Simulation summary

TlNiInF6 (#149)
functional: r2SCAN
remark: doubtful: two programs disagree under PBEsol
directional harmonic mean hole mass ⟨1/m_h*⟩⁻¹: 4.875 m_e

IrO2 (#136), +2.25% shear, axes [110] and [001]
functional: HSE06
calculated E_gap: 0.00 eV
experiment: unstrained IrO2 (rutile, P42/mnm): band gap = 0 eV (metallic, no gap)

Ni2CuAl3 (#156)
functional: r2SCAN+rVV10
formation energy: -0.20 eV per atom

AlTa4W5 (P4/mmm)
functional: LAK
calculated E_gap: 0.00 eV

Lu2Pt5Si2 (#123)
functional: HSE06
B_0: 176 GPa

NiCdF6 (#148), +2% axial strain in the [0001] direction
functional: mBJ
calculated minimum vertical band gap: 3.607 eV

Pt2Ag5Au5 (#47), +1% axial strain in the [010] direction
functional: vdW-DF-C09
calculated E_gap: 0.00 eV

Fe3Ir13 (#38)
functional: r2SCAN
magnetic moment per atom: 0.63 μB/atom

Pd2In3 (#164)
functional: rSCAN
mean density of states in a window of roughly ±0.2 eV centred on E_F: 0.275 states/eV per atom

C56H62Ge2 (#2)
functional: DD-r2SCANH
calculated E_gap: 2.68 eV

Sr2OTe (#129), under 8 GPa
functional: B3LYP
strong-absorption onset (α = 10 μm⁻¹): 4.279 eV
589 nm reflectivity: 14.69 %
index of refraction at 589 nm: 2.243
k at 589 nm: 0.000
index of refraction at 193 nm: 2.487
k at 193 nm: 1.266

Li2MnSnSe4 (#82), +3% (110) biaxial strain, out-of-plane dimension fixed
functional: PBEsol
average electron effective mass: 0.84 m_e

MgAl2SnO6 (#164)
functional: rev-vdW-DF2
average volume per atom: 11.3 Å³ per atom

CaMg3La2Ir4 (C222)
functional: PBEsol
mean density of states in a window of roughly ±0.2 eV centred on E_F: 0.422 states/eV per atom

ordered Zn0.2Hg0.8Se0.4Te0.6 (#119)
functional: MACE-MPA-0 (machine-learned potential)
average volume per atom: 33.2 Å³ per atom

SrCaOsH6 (#216)
functional: revPBE0
calculated E_gap: 4.64 eV

Te (#76)
functional: HSEsol
average electron effective mass: 0.57 m_e
experiment: Te (P3121): electron mass = 0.08 m_e

BaNiPdP4 (I-4m2), -1.5% uniaxial strain along [100]
functional: PBEsol+DMFT
calculated E_gap: 0.00 eV

CaAgGa3 (#119)
functional: r2SCAN+SOC
mean density of states in a window of roughly ±0.2 eV centred on E_F: 0.322 states/eV per atom

C5H2BrI2N (#14)
functional: HSE06+D3(BJ)
calculated minimum vertical band gap: 3.940 eV

Ni3Pd2Al (#12)
functional: HSE06
mean density of states in a window of roughly ±0.2 eV centred on E_F: 0.535 states/eV per atom

C20H12N4S4 (#15)
functional: rVV10
remark: doubtful: the cell isn't fully relaxed
formation energy: -0.02 eV per atom

beta-tridymite SiO2, +2.4% shear, axes [1-100] and [0001]
functional: HSE06
calculated minimum vertical band gap: 7.180 eV
energy relative to the unstrained structure: 1.499 meV/atom
tangential stress: 1.183 GPa
experiment: unstrained SiO2 (P42/mnm): optical gap = 8.75 eV (single crystal, 290 K, optical absorption threshold)

LiScTaCoCu2Al3 (#6), under biaxial strain of +1.6% in the (001) plane
functional: optB86b-vdW
mean density of states in a window of roughly ±0.2 eV centred on E_F: 0.730 states/eV per atom